Computed values

r2SCAN gives Ni at the Pd position (Ni(Pd)) in tetragonal Y₂RhPd in P4/mmm, no. 123 (1 of 8 replaced) a density of states within about 0.4 eV of the Fermi energy of 0.538 states/eV per atom.
r2SCAN gives orthorhombic In₄Al₃Sb₇ in Imm2, no. 44 a lattice parameter a of 4.524 Å, a b-axis lattice constant of 31.59 Å and a lattice parameter c of 6.381 Å.
r2SCAN predicts that a neutral Zr vacancy defect (Vac(Zr)) (20-fold site) in monoclinic ZrCuAl₂ in C2/m, no. 12 (vs. pure elements, 36 atoms/cell) has an E_f of 3.3 eV.
PET-OMat-S (machine-learned potential) predicts that hexagonal HfNiP in P6₃/mmc, no. 194 has an average volume per atom of 15 A^3/atom.
PBEsol gives a neutral Mo vacancy defect (Vac(Mo)) in orthorhombic TaNb₂W₄Mo in Pmmm, no. 47 (supercell of 32 atoms) a density of states within about 0.4 eV of the Fermi energy of 0.628 states/eV per atom.
HSE06 gives a neutral S vacancy defect (Va(S)) (next to 2 Mo and 1 V) in orthorhombic V₂ReMoS₈ in Pmm2, no. 25 (vs. pure elements, 24 atoms/cell) (remark: doubtful: it includes the strain energy of another functional's geometry) an E_f of 2.4 eV.
sX-LDA predicts that Pt at the Al position (Pt(Al)) in CsCl-type PdAl (12.5% Pt substitution) has a density of states within about 0.4 eV of the Fermi energy of 0.286 states/eV per atom.
HSE06 predicts that the rhombohedral La₂NiZnO₆ (112̄0) surface in R3̄, no. 148 (slab thickness = 8.2 Å) has an ionisation energy of 7.0 eV.
r²SCAN+SOC gives Si at the Al position (Si(Al)) (site 3 of 4) in trigonal Ca₃YAl₈ in P3m1, no. 156 (1 of 24 replaced) a density of states within about 0.4 eV of the Fermi energy of 0.482 states/eV per atom.
HSE06 gives monoclinic Ag₂HgSiSe₂Te₂ in C2, no. 5 a calculated largest spacing between adjacent energy levels near the Fermi level of 0.894 eV and a calculated HOMO-LUMO gap of 0.894 eV.
r²SCAN+SOC gives Se at the Te position (Se(Te)) in tetragonal La₅InTe₄ in I4/m, no. 87 (1 of 16 replaced) a density of states within about 0.4 eV of the Fermi energy of 0.486 states/eV per atom.
Measurements on YZn3 (Pnma) find a formation enthalpy of -160 kJ/mol (give or take 0.02, extrapolated from higher temperatures, at 298 K, from the vapour pressure of zinc). BEEF-vdW gives orthorhombic YZn₃ in Pnma, no. 62 (remark: doubtful: it includes the strain energy of another functional's geometry) an enthalpy of formation of -0.4 eV per atom.
r2SCAN predicts that tetragonal Ca₄YIn₅ in P4/mmm, no. 123 has a density of states within about 0.2 eV of the Fermi energy of 0.429 states/eV per atom.
PET-OMAD-S (machine-learned potential) predicts that Ca at the Y position (Ca(Y)) in monoclinic LaY₂Ir₇Cu₂ in C2/m, no. 12 (1 of 6 replaced) has a substitution energy of 1.2 eV.
PBEsol gives the hexagonal PbS (112̄0) surface in P6₃/mmc, no. 194 (slab thickness = 4.1 Å) a surface energy γ of 0.3 J/m^2.
PET-OMat-S (machine-learned potential) predicts that the rhombohedral Co₂AgCu (112̄0) surface in R3m, no. 160 (slab thickness = 6.5 Å) has a surface energy γ of 1.4 J/m^2.